rev-vdW-DF2 gives Fe substituting for W in NbWS2Te2 in P-6m2 (1 in 4) a unit-cell edge length a of 3.410 Å, a c-axis lattice parameter of 12.77 Å, an avg. dopant–NN distance (6 neighbors) of 2.625 Å and a relative variation of the volume per atom of -2.321 %.

PBEsol gives a thin film exposing the (10-10) face of AuS (~10 Å thick) a unit-cell edge length a of 3.838 Å, a cell length b of 6.787 Å, a ⟨d_NN⟩ of 2.365 Å and a geometric thickness (center to center of the outermost atoms) of 8.029 Å.

PBEsol gives rhombohedral As3Cd4Rb in R-3m a unit-cell edge length a of 4.469 Å, a c-axis lattice parameter of 36.69 Å, a volumetric mass density of 5.967 g/cm3, a ⟨d_NN⟩ of 2.771 Å and a shortest interatomic distance d_min of 2.639 Å. When it is measured, a = 4.475, c = 36.946 Å (200 K, diffraction).

r2SCAN gives an isolated sheet of ordered AlTe0.5S0.5 a unit-cell edge length a of 3.836 Å, a ⟨d_NN⟩ of 2.494 Å, a geometric thickness (center to center of the outermost atoms) of 4.870 Å and an average distance from S to its 3 nearest neighbors of 2.396 Å.

r2SCAN gives Ba substituting for Sr in SrAu2O4 in I41/a (1 in 4) a unit-cell edge length a of 6.280 Å, a c-axis lattice parameter of 10.24 Å, an avg. dopant–NN distance (8 neighbors) of 2.730 Å and a relative variation of the volume per atom of 2.236 %.

PBEsol predicts that orthorhombic FeNbO4 in Cmmm (+2% (001) epitaxial strain, {001} in tetragonal indexing) (remark: not the ground state) has a unit-cell edge length a of 6.659 Å, a cell length b of 6.833 Å and a c-axis lattice parameter of 2.994 Å.

PBE predicts that an isolated sheet of Se2Ti has a unit-cell edge length a of 3.537 Å and a geometric thickness (center to center of the outermost atoms) of 3.104 Å.

PBEsol predicts that monoclinic C6Ti5V in C2/m has a unit-cell edge length a of 5.220 Å, a cell length b of 9.043 Å, a c-axis lattice parameter of 5.221 Å, a volumetric mass density of 5.179 g/cm3, a ⟨d_NN⟩ of 2.115 Å and a cell angle beta (conventional cell) of 109.5 deg.

PBEsol predicts that tetragonal NbO6Sr2Ti in I4/m has a unit-cell edge length a of 5.578 Å, a c-axis lattice parameter of 7.940 Å, a volumetric mass density of 5.540 g/cm3, a ⟨d_NN⟩ of 2.112 Å and an average distance from Sr to its 12 nearest neighbors of 2.797 Å.

r2SCAN predicts that Sc2InGaO6 in Cm has a unit-cell edge length a of 11.39 Å, a cell length b of 3.153 Å and a c-axis lattice parameter of 6.847 Å.

PBE predicts that monoclinic ordered Mg0.6Zn0.4O in C2/m has a unit-cell edge length a of 10.04 Å, a cell length b of 3.035 Å and a c-axis lattice parameter of 7.421 Å.

PBE gives monoclinic Ge6SbSi11W9 in Cm a unit-cell edge length a of 8.728 Å, a cell length b of 9.881 Å and a c-axis lattice parameter of 9.897 Å.

r2SCAN gives Ta substituting for Nb (site 1 of 2) in Nb4TiN5 in I4/mmm (1 in 20) a unit-cell edge length a of 3.090 Å, a c-axis lattice parameter of 22.05 Å, an avg. dopant–NN distance (6 neighbors) of 2.135 Å and a relative variation of the volume per atom of 0.173 %.

PBEsol gives hexagonal CGe in P-6m2 a unit-cell edge length a of 3.210 Å and a c-axis lattice parameter of 5.519 Å.

PBE predicts that orthorhombic AlAs5Ga3In in Imm2 has a unit-cell edge length a of 4.120 Å, a cell length b of 4.123 Å and a c-axis lattice parameter of 29.20 Å.

PBE predicts that monoclinic AlBN2 in Cm has a unit-cell edge length a of 11.40 Å, a cell length b of 2.676 Å and a c-axis lattice parameter of 4.902 Å.

PBE gives a substitutional Mo atom (MoNi) in Ni (1/27 substitution) a unit-cell edge length a of 3.534 Å, an avg. dopant–NN distance (12 neighbors) of 2.505 Å and a relative variation of the volume per atom of 1.307 %.

r2SCAN+rVV10 gives orthorhombic MoSe8TaW2 in Pmm2 a unit-cell edge length a of 3.348 Å, a cell length b of 13.01 Å and a c-axis lattice parameter of 5.803 Å.

PBE gives hexagonal FeSb in P6_3/mmc a unit-cell edge length a of 4.016 Å, a c-axis lattice parameter of 5.009 Å, a volumetric mass density of 8.431 g/cm3, a ⟨d_NN⟩ of 2.570 Å and a shortest interatomic distance d_min of 2.504 Å. Experimentally, it has a = 4.06, c = 5.13 Å (NiAs type) and a density of 8.05 g/cm³ (hexagonal, X-ray diffraction).

PBE predicts that Bi substituting for Si (site 1 of 2) in Ge3Si3N8 in C2 (1 in 6) has a unit-cell edge length a of 9.585 Å, a cell length b of 6.918 Å, a c-axis lattice parameter of 6.693 Å, an avg. dopant–NN distance (4 neighbors) of 2.211 Å and a relative variation of the volume per atom of 6.230 %.

PBEsol predicts that A15 V3As in Pm-3n has a unit-cell edge length a of 4.672 Å, a volumetric mass density of 7.417 g/cm3, a ⟨d_NN⟩ of 2.405 Å and an average distance from V to its 14 nearest neighbors of 2.715 Å. Experimentally, it has a = 4.75 Å (A15).

PBEsol gives a Nb atom occupying a Ta lattice site (NbTa) (next to 2 As and 4 P) in orthorhombic ordered TaAs0.5P0.5 in Imm2 (with 5.56% niobium) a unit-cell edge length a of 3.352 Å, a cell length b of 3.391 Å, a c-axis lattice parameter of 11.45 Å, an avg. dopant–NN distance (6 neighbors) of 2.562 Å and a relative variation of the volume per atom of 0.021 %.

r2SCAN gives a W atom occupying a Nb lattice site (WNb) in tetragonal N3NbTi2 in I4/mmm (1/5 substitution) a unit-cell edge length a of 3.041 Å, a c-axis lattice parameter of 12.88 Å, an avg. dopant–NN distance (6 neighbors) of 2.151 Å and a relative variation of the volume per atom of -0.527 %.

r2SCAN gives a F atom occupying an O lattice site (FO) in rutile-type O2Rh (with 25% fluorine) a unit-cell edge length a of 4.594 Å, a c-axis lattice parameter of 3.097 Å, an avg. dopant–NN distance (3 neighbors) of 2.100 Å and a relative variation of the volume per atom of 4.831 %.